DFT results

crystal & space group & case & method & remark & result & experiment \\
\hline
ordered Sn0.2Si0.8C & I-4m2 & shear strain of +5.4% between the [100] and [001] directions & GFN1-xTB (tight binding) & - & theoretical smallest valence-to-conduction band gap at the same k-point 2.093 eV & - \\
fluorite TiO2 & - & - & PBE & - & V/N 9.4 Å3/atom & TiO2 (P42/mnm): volume 10.41 Å³/atom (diffraction) \\
VIr3 & Pm-3m & - & LDA & doubtful: it includes the strain energy of another functional's geometry & formation energy -0.50 eV/atom & - \\
Sn3S2Se & P-3m1 & - & PET-OMat-S (machine-learned potential) & - & incompressibility 53 GPa & - \\
ScPb2NbO6 & Pmm2 & under uniaxial strain of +1.6% in the [010] direction, other dimensions fixed & LDA & - & strain energy 2.783 meV per atom; σ_uniaxial (tensile > 0) 4.077 GPa & - \\
GeSn2N4 & Pm & P = 6 GPa & PBEsol & - & lattice constant a 8.307 Å; lattice constant b 3.261 Å; length of lattice vector c 8.234 Å; theoretical density 6.192 g/cm³; mean distance to the closest neighbouring atom 1.922 Å; shortest Sn nearest-neighbour distance 1.980 Å & - \\
1T-HfS2 & P-3m1 & +2% uniaxial strain along [11-20] & LDA & - & V/N 20.9 Å3/atom & - \\
CrB-type YGe & Cmcm & - & PBE & - & V/N 22.9 Å3/atom & - \\
PbZr3O4Cl6 & Fm-3m & P = 12 GPa & HSE06@PBE & - & theoretical bandgap energy 2.90 eV & - \\
KNa2AgO2 & I4mm & - & r²SCAN & - & V/N 18.2 Å3/atom & - \\
TiNbN2 & Pmm2 & on the lattice of TiWN2 & PBEsol & - & transverse sound velocity vt of the polycrystalline aggregate 5.333 km/s; Debye temperature ΘD from the average sound velocity 826.9 K & - \\
SnTi2O6 & C2 & - & SevenNet-0 (machine-learned potential) & - & formation energy -2.49 eV/atom & - \\
HfMoSi & Pnma & biaxial ε∥ = +1.5%, (001) plane & LDA & doubtful: the average over energy may be far from the value at the Fermi level itself, and can even change the other way & mean density of states in a window of roughly ±0.4 eV centred on EF 0.439 states/eV per atom & - \\
monoclinic GaAlO3 & - & biaxial ε∥ = -3%, (001) plane & PBEsol & - & harmonic average of the effective mass of holes over crystal directions 2.286 mₑ; strain energy 20.71 meV per atom; average in-plane stress (σxx + σyy)/2 (tensile > 0) -10.13 GPa & - \\
RuIr2NbO8 & Imm2 & shear strain of +3% between the [100] and [010] directions & RPBE & - & mean density of states in a window of roughly ±0.4 eV centred on EF 0.410 states/eV per atom & - \\
TbO2 & Fm-3m & on the lattice of PrO2 & PBE & - & mean distance to the closest neighbouring atom 2.477 Å; average Tb-site bond length (8 nearest neighbors) 2.477 Å & - \\